Simulation summary

Task: estimate the PBE result for ordered Zn0.5Hg0.5S [P3m1, no. 156].
Answer: density 5.851 g/cm³, mean distance to the nearest neighbour 2.419 Å, lattice constant a 4.022 Å, lattice constant c 6.686 Å and mean distance from the Zn site to its 4 nearest neighbours 2.407 Å

Q: What does PBE give for ZnHgAsBr [P3m1, no. 156]?
A: The density is 6.074 g/cm³, the mean distance to the nearest neighbour is 2.587 Å, the lattice constant a is 4.253 Å, the lattice constant c is 7.343 Å and the mean distance from the Zn site to its 4 nearest neighbours is 2.571 Å.

Task: estimate the PBE result for A15 Cr3Ge.
Answer: density 7.894 g/cm³, mean distance to the nearest neighbour 2.358 Å, lattice constant a 4.582 Å and mean distance from the Cr site to its 14 nearest neighbours 2.662 Å
As measured, it has a density of 7.68 g/cm³ (cubic) and a = 4.61 Å (cubic).

Task: estimate the PBE result for SrBaZr2O6 [Amm2, no. 38].
Answer: density 5.630 g/cm³, mean distance to the nearest neighbour 2.235 Å, lattice constant a 8.398 Å, lattice constant b 5.940 Å, lattice constant c 5.953 Å and mean distance from the Zr site to its 6 nearest neighbours 2.102 Å

Q: What does PBE give for ZrGeO4 [P21/c, no. 14]?
A: The density is 5.556 g/cm³, the mean distance to the nearest neighbour is 1.947 Å, the lattice constant a is 5.583 Å, the lattice constant b is 4.708 Å, the lattice constant c is 5.564 Å and the β of the conventional cell is 111.3 °.

Task: estimate the PBEsol result for SrSi2 [Pnma, no. 62].
Answer: density 3.233 g/cm³, mean distance to the nearest neighbour 2.669 Å, lattice constant a 8.476 Å, lattice constant b 6.373 Å, lattice constant c 10.94 Å and mean distance from the Sr site to its first shell of neighbours 3.297 Å
Experiment gives SrSi2 (phase not stated) a density of 3.35 g/cm³ (cubic).

Task: estimate the PBE result for ZnO [P63mc, no. 186].
Answer: density 5.448 g/cm³, mean distance to the nearest neighbour 2.004 Å, lattice constant a 3.279 Å, lattice constant c 10.65 Å and mean distance from the O site to its 4 nearest neighbours 2.005 Å
Experiment gives ZnO (zincite, P63mc) a density of 5.6 g/cm³ (synthetic).

Q: What does rev-vdW-DF2 give for Cd4SnSeTe4 [P4mm] (remark: doubtful: the cell's symmetry or starting geometry may have kept it from a lower structure)?
A: The density is 7.340 g/cm³, the mean distance to the nearest neighbour is 3.181 Å, the lattice constant a is 3.763 Å, the lattice constant c is 18.50 Å and the mean distance from the Cd site to its 4 nearest neighbours is 3.167 Å.

Q: What does PBE give for MgCu2O4 [Fd-3m, no. 227]?
A: The density is 4.790 g/cm³, the mean distance to the nearest neighbour is 1.993 Å, the lattice constant a is 8.422 Å and the shortest distance from Cu to another atom is 2.017 Å.

Task: estimate the PBEsol result for Pb2CeWS6 [P4/mmm].
Answer: density 6.177 g/cm³, mean distance to the nearest neighbour 2.560 Å, lattice constant a 5.018 Å, lattice constant c 9.938 Å and mean distance from the Pb site to its 12 nearest neighbours 3.541 Å

Task: estimate the PBEsol result for Cs2HgSe [Fm-3m, no. 225].
Answer: density 5.989 g/cm³, mean distance to the nearest neighbour 3.662 Å, lattice constant a 8.457 Å and mean distance from the Se site to its 8 nearest neighbours 3.662 Å

Task: estimate the PBE+D3(BJ) result for SnVS3Se [P3m1, no. 156].
Answer: density 4.953 g/cm³, mean distance to the nearest neighbour 2.509 Å, lattice constant a 3.410 Å, lattice constant c 11.48 Å and mean distance from the Sn site to its 6 nearest neighbours 2.636 Å

Task: estimate the PBEsol result for Sn2PbSi [P3m1, no. 156].
Answer: density 6.150 g/cm³, mean distance to the nearest neighbour 2.671 Å, lattice constant a 4.465 Å, lattice constant c 14.79 Å and mean distance from the Pb site to its 4 nearest neighbours 2.800 Å

Q: What does PBEsol give for Pd2Ni5 [R-3m, no. 166] (spins antiparallel between neighbouring (11-20) planes)?
A: The density is 10.24 g/cm³ and the mean distance to the nearest neighbour is 2.459 Å.

Q: What does PBEsol give for delafossite AgCrO2 [R-3m]?
A: The density is 6.528 g/cm³, the mean distance to the nearest neighbour is 2.151 Å, the lattice constant a is 2.846 Å, the lattice constant c is 20.87 Å and the mean distance from the Ag site to its 6 nearest neighbours is 2.846 Å.
Experimentally, it has a density of 6850 kg/m³ and a = 2.983, c = 18.499 Å (295 K, powder XRD).

Task: estimate the PBE result for Rb2PbO3 [Cmc21, no. 36].
Answer: density 5.518 g/cm³, mean distance to the nearest neighbour 2.374 Å, lattice constant a 11.17 Å, lattice constant b 7.470 Å, lattice constant c 6.149 Å and mean distance from the Rb site to its 6 nearest neighbours 3.014 Å
Experiment gives it a = 10.838, b = 7.494, c = 6.011 Å (diffraction, on the paper's own axes). Experiment gives Rb2PbO3 (Pnma) a density of 5.69 g/cm³ (directly measured, not X-ray density).

Q: What does PBEsol give for C [Ia-3, no. 206]?
A: The density is 3.620 g/cm³, the mean distance to the nearest neighbour is 1.454 Å, the lattice constant a is 4.450 Å and the mean distance from the C site to its 4 nearest neighbours is 1.579 Å.
As measured, C (hexagonal (graphite), P63/mmc) has a density of 2.25 g/cm³.

Task: estimate the PBEsol result for SnSi2 [Cm, no. 8].
Answer: density 3.969 g/cm³, mean distance to the nearest neighbour 2.426 Å, lattice constant a 7.099 Å, lattice constant b 12.30 Å, lattice constant c 7.108 Å and β of the conventional cell 109.4 °

Task: estimate the PBEsol result for Sr2InNbO6 [P4/mmm].
Answer: density 5.833 g/cm³, mean distance to the nearest neighbour 2.142 Å, lattice constant a 4.070 Å, lattice constant c 8.231 Å and mean distance from the In site to its 6 nearest neighbours 2.089 Å

Q: What does PBEsol give for YSc2AlN4 [I-4m2]?
A: The density is 4.731 g/cm³, the mean distance to the nearest neighbour is 2.175 Å, the lattice constant a is 4.544 Å, the lattice constant c is 8.903 Å and the mean distance from the Al site to its 6 nearest neighbours is 2.226 Å.

Q: What does PBEsol give for L12 Ni3Pd [Pm-3m]?
A: The density is 10.18 g/cm³, the mean distance to the nearest neighbour is 2.535 Å, the lattice constant a is 3.585 Å and the mean distance from the Ni site to its 12 nearest neighbours is 2.535 Å.

Task: estimate the PBEsol result for Al6N5As [P3m1, no. 156].
Answer: density 3.463 g/cm³, mean distance to the nearest neighbour 1.937 Å, lattice constant a 3.072 Å, lattice constant c 18.00 Å and mean distance from the As site to its 4 nearest neighbours 2.939 Å

Q: What does PBEsol give for TaWAs4 [Cmmm, no. 65]?
A: The density is 11.45 g/cm³, the mean distance to the nearest neighbour is 2.751 Å, the lattice constant a is 4.779 Å, the lattice constant b is 8.439 Å, the lattice constant c is 4.778 Å and the mean distance from the As site to its 10 nearest neighbours is 2.784 Å.

Q: What does PBEsol give for Ge2SSe [R-3m]?
A: The density is 5.254 g/cm³, the mean distance to the nearest neighbour is 2.706 Å, the lattice constant a is 3.857 Å, the lattice constant c is 18.86 Å and the mean distance from the Ge site to its 6 nearest neighbours is 2.726 Å.